Sb5 Sn3 (P4mm) was studied in r2SCAN+SOC, where its DOS within ~0.2 eV of E$_F$ equals 0.241 states/eV per atom.

antiperovskite Cr$_3$GaN (under biaxial strain of +2% in the (001) plane, other dimensions fixed) was studied in GGA-PBEsol, where its DOS within ~0.2 eV of E$_F$ equals 1.056 states/eV per atom, its total energy per atom referenced to zero strain equals 16.05 meV per atom and its mean in-plane stress σ$_∥$ (positive = tensile) equals 11.48 GPa.

Al1 C1 Hf1 Ta1 (P$\bar{3}$m1) was studied in GGA-PBE, where its DOS within ~0.2 eV of E$_F$ equals 0.311 states/eV per atom.

As1 Nb2 P1 (Imm2) ((001)-plane biaxial strain: +1%) was studied in GGA-PBE (remark: doubtful), where its DOS within ~0.2 eV of E$_F$ equals 0.180 states/eV per atom.

Within GGA-PBEsol, Mo1 N4 Ti2 Zr1 (R3m) ((10$\bar{1}$0)-plane biaxial strain: +3.6%) is found to have a DOS within ~0.2 eV of E$_F$ of 0.469 states/eV per atom, a total energy per atom referenced to zero strain of 37.17 meV per atom and a mean in-plane stress σ$_∥$ (positive = tensile) of 16.51 GPa.

WMo (Cmmm) was studied in AM05, where its DOS within ~0.2 eV of E$_F$ equals 0.533 states/eV per atom and its ⟨v$_F$⟩ equals 7.868 10⁵ m/s.

WC-type MoP ((0001)-plane biaxial strain: +1.2%) was studied in GGA-PBE, where its DOS within ~0.2 eV of E$_F$ equals 0.432 states/eV per atom, its ⟨v$_F$⟩ equals 5.740 10⁵ m/s, its total energy per atom referenced to zero strain equals 4.845 meV per atom and its mean in-plane stress σ$_∥$ (positive = tensile) equals 4.269 GPa.

Within PBE+U, Li1 O4 Ti3 (Cmmm) (pressurized to 10 GPa) is found to have a DOS within ~0.2 eV of E$_F$ of 0.348 states/eV per atom.

LaNi2Si (R-3m) was studied in SCAN, where its DOS within ~0.2 eV of E$_F$ equals 0.582 states/eV per atom and its ⟨v$_F$⟩ equals 4.743 10⁵ m/s.

Cu1 N2 Rb1 Y1 (P$\bar{4}$m2) was studied in DFT-LDA, where its DOS within ~0.2 eV of E$_F$ equals 0.716 states/eV per atom, its spin polarization around the Fermi energy equals 7.68 % and its maximum local spin moment equals 0.079 μ_B.

Cu2 H2 Th1 (P6/mmm) was studied in GGA-PBEsol, where its DOS within ~0.2 eV of E$_F$ equals 0.507 states/eV per atom.

Within PBE+D3(BJ), Ta1 Te2 (P6$_3$/mmc) is found to have a DOS within ~0.2 eV of E$_F$ of 0.759 states/eV per atom, a ħω_p (directional average) of 3.023 eV, an ab-plane unscreened plasma frequency of 3.435 eV, an unscreened plasma frequency along c of 1.954 eV, a direction-averaged resistivity scaling figure of merit (ρ$_{0λ}$) of 18.47 10⁻¹⁶ Ω m² and a ρ$_{0λ}$ within the basal plane of 14.38 10⁻¹⁶ Ω m². When Ta1 Te2 (C2/m) is measured, the plasma energy is 2.83 eV (in the basal plane, 300 K, ab-plane reflectance).

As1 Cu3 Se4 (I$\bar{4}$2m) (pressurized to 3 GPa) was studied in DFT-LDA, where its DOS within ~0.2 eV of E$_F$ equals 0.270 states/eV per atom.

FePd (R-3m) was studied in r²SCAN, where its DOS within ~0.2 eV of E$_F$ equals 0.844 states/eV per atom, its ⟨v$_F$⟩ equals 3.989 10⁵ m/s, its spin polarization around the Fermi energy equals -67.91 % and its maximum local spin moment equals 3.159 μ_B. Experimentally, FePd (CuAuI type, P4/mmm) has an ordered moment of 2.85 μB (for Fe).

Within DFT-LDA, C1 I4 Pb4 (I4/mmm) (same cell size and shape as Ca$_4$CI$_4$) is found to have a DOS within ~0.2 eV of E$_F$ of 0.262 states/eV per atom.

Se2 Te2 Ti1 W1 (P$\bar{6}$m2) was studied in PBE+D3(BJ), where its DOS within ~0.2 eV of E$_F$ equals 0.494 states/eV per atom.

Within PBE+rVV10L, NiAs-type CrSb (+2% uniaxial deformation along [11$\bar{2}$0]) is found to have a DOS within ~0.2 eV of E$_F$ of 0.563 states/eV per atom, a ⟨v$_F$⟩ of 4.614 10⁵ m/s, a spin polarization around the Fermi energy of 32.27 % and a maximum local spin moment of 2.870 μ_B. When unstrained CrSb (hexagonal, P63/mmc) is measured, the ordered moment is 2.7 μB (for Cr, neutron diffraction).

Hf1 N5 Nb2 Ta2 (I4mm) was studied in WC, where its DOS within ~0.2 eV of E$_F$ equals 0.356 states/eV per atom.

Within GGA-PBE, C2 Co1 Y1 (Amm2) is found to have a DOS within ~0.2 eV of E$_F$ of 0.400 states/eV per atom and a ⟨v$_F$⟩ of 2.296 10⁵ m/s.

Ta1 W2 (Fmmm) (+1.2% uniaxial deformation along [001]) was studied in SCAN, where its DOS within ~0.2 eV of E$_F$ equals 0.423 states/eV per atom and its ⟨v$_F$⟩ equals 8.316 10⁵ m/s.

Nb1 P1 (P6$_3$/mmc) was studied in DFT-LDA, where its DOS within ~0.2 eV of E$_F$ equals 0.500 states/eV per atom and its ⟨v$_F$⟩ equals 4.301 10⁵ m/s.

Within GGA-PBE, L12 Pd$_3$Fe is found to have a DOS within ~0.2 eV of E$_F$ of 0.915 states/eV per atom, a ⟨v$_F$⟩ of 2.941 10⁵ m/s, a spin polarization around the Fermi energy of -50.33 % and a maximum local spin moment of 3.293 μ_B. Experimentally, Pd3Fe (Pm-3m) has an ordered moment of 2.72 μB (Cu3Au type, for Fe, ordered state).

S2 Ti1 (P$\bar{3}$m1) was studied in GFN1-xTB (tight binding) (remark: doubtful: it relaxed to a cell whose proportions differ from the given one's by over 8%), where its DOS within ~0.2 eV of E$_F$ equals 0.361 states/eV per atom and its ⟨v$_F$⟩ equals 1.001 10⁵ m/s.

fcc Al ((001)-plane biaxial strain: -1%) was studied in PBEsol+D3(BJ), where its DOS within ~0.2 eV of E$_F$ equals 0.367 states/eV per atom, its ⟨v$_F$⟩ equals 14.83 10⁵ m/s and its mean in-plane stress σ$_∥$ (positive = tensile) equals -2.137 GPa.